the study of doping limits (r2SCAN+rVV10, against HSE06's band edges) run on orthorhombic rubidium phosphide (Rb2P3) [Fmmm] finished: E_F − E_V at the p-type doping limit = -0.61 eV, n-type doping limit below the CBM = -0.57 eV
r2SCAN+rVV10 run on hexagonal LiBC (lithium borocarbide) [P63/mmc] finished: computed energy gap = 1.08 eV
r2SCAN+rVV10 run on Y4O4NI [P-3m1] finished: modulus of rigidity = 51 GPa, E = 133 GPa
r2SCAN run on hexagonal indium gallium sulfide (InGaS3) [P61], (11-20) surface finished: VBM depth below vacuum = 6.43 eV
r2SCAN run on tetragonal Ca-Au-Al compound CaAu5Al [I-4m2], (101) surface finished: γ_surf = 0.99 J/m2
LDA run on trigonal Ni-Ir-Pt compound NiIrPt [P-3m1] finished: heat of formation = -0.01 eV per atom
r2SCAN run on L12 NbRh3, nonmagnetic calculation finished: mass density = 11.54 g/cc, cohesive energy = 6.26 eV per atom, N(E_F) = 0.502 per eV per atom
r2SCAN+U+rVV10 run on CuVMoO6 [C2/m], (11-2) surface finished: γ_surf = 0.60 J/m2
r2SCAN run on monoclinic Rb-Ba-Pt compound RbBa2Pt8 [Cm] finished: E = 137 GPa
r2SCAN run on rhombohedral KSc4GeS4 [R-3m] finished: average volume per atom = 20.5 Å³ per atom
r2SCAN+U+rVV10 run on monoclinic NaCuO2 (sodium cuprate(III)) [P21/c], (101) surface finished: γ_surf = 1.06 J/m2
HSE06 run on samarium aluminate perovskite (remark: 4f levels left out) finished: computed direct band gap = 6.21 eV
HSE06 run on Ca2GeO4 [Fd-3m] finished: computed direct band gap = 4.16 eV
r2SCAN run on orthorhombic NiGe [Pnma] finished: mass density = 8.21 g/cc, energy above the lowest-energy combination of other phases = -38 meV/atom, cohesive energy = 4.52 eV per atom, N(E_F) = 0.29 per eV per atom
r2SCAN+U+rVV10 run on rhombohedral lithium chromium fluoride (LiCrF6) [R-3] finished: average volume per atom = 11.0 Å³ per atom
HSE06 run on triclinic lanthanum yttrium oxide (La5Y3O12) [P1] finished: computed direct band gap = 5.44 eV, computed energy gap including spin-orbit interaction = 5.39 eV, mass density = 5.65 g/cc, energy above the lowest-energy combination of other phases = 13 meV/atom
r2SCAN run on tetragonal hafnium ruthenium palladium arsenide (Hf2RuPdAs2) [I-42d], (110) surface finished: WF = 3.95 eV
HSE06 run on InAlF4 [P4/mbm] finished: heat of formation = -3.04 eV per atom
r2SCAN run on monoclinic Ta4Mo9Sb2As2 [C2/m], nonmagnetic calculation finished: average volume per atom = 17.5 Å³ per atom
r2SCAN run on LiFe2Ir4Ga [P4/mmm] finished: heat of formation = -0.31 eV per atom
r2SCANh run on cubic thorium nickel antimonide (Th3Ni3Sb4) [I-43d] finished: computed direct band gap = 1.35 eV, computed energy gap including spin-orbit interaction = 1.11 eV, mass density = 10.22 g/cc
r2SCAN run on HfTi2Nb2C4As [P63/mmc] finished: heat of formation = -0.93 eV per atom
r2SCAN+rVV10 run on RbPd2Ge2 [I4/mmm] finished: modulus of rigidity = 10 GPa, E = 27 GPa
r2SCAN run on monoclinic tantalum nitride (Ta7N9) [C2/m] finished: mass density = 12.94 g/cc, cohesive energy = 7.42 eV per atom, N(E_F) = 0.20 per eV per atom
rev-vdW-DF2 run on chalcostibite copper antimony disulfide finished: average volume per atom = 20.9 Å³ per atom; vs lab value: volume 20.70 Å³/atom (diffraction)
r2SCAN+rVV10, against HSE06's band edges run on rhombohedral Al2SeS [R3m], H interstitial finished: E_C − E_D = 0.71 eV, acceptor charge transition level referenced to the VBM = 1.33 eV, depth ΔE of the deepest defect level from the closer of E_c and E_v = 0.71 eV, defect formation energy of interstitial hydrogen in the +1 charge state for E_F at the top of the valence band = -0.16 eV
an estimate of Ce³⁺'s light (r2SCAN+U ΔSCF and a learned potential's force constants, scaled to measurement) run on rhombohedral lutetium yttrium oxide (Lu3YO6) [R-3] finished: est. Ce(III) 5d-to-4f transition energy in emission = 2.21 eV
r2SCAN+rVV10 run on tetragonal Ta2O5 (tantalum pentoxide) [I4/mmm] finished: weighted surface energy of the Wulff shape = 0.51 J/m2, largest {hkl} Wulff area fraction = 68 %, Wulff shape flatness = 1, elongation of the equilibrium crystal shape = 1.79, sphericity of the Wulff shape = 0.85, formation energy at a particle size of 5 nm = -2.890 eV per atom
r2SCAN run on orthorhombic manganese nitride (Mn3N) [Cmmm] finished: mass density = 6.10 g/cc, energy above the lowest-energy combination of other phases = 7 meV/atom, cohesive energy = 3.99 eV per atom, N(E_F) = 0.42 per eV per atom
r2SCAN+rVV10 run on monoclinic lithium silver selenide (LiAg3Se2) [P21] finished: average volume per atom = 18.8 Å³ per atom
r2SCAN run on LiSr7Ir16O48 [P31m] finished: heat of formation = -1.34 eV per atom
r2SCAN run on orthorhombic Sc-Al compound ScAl [Pbam] finished: mass density = 3.08 g/cc, energy above the lowest-energy combination of other phases = -24 meV/atom, cohesive energy = 4.29 eV per atom, N(E_F) = 0.53 per eV per atom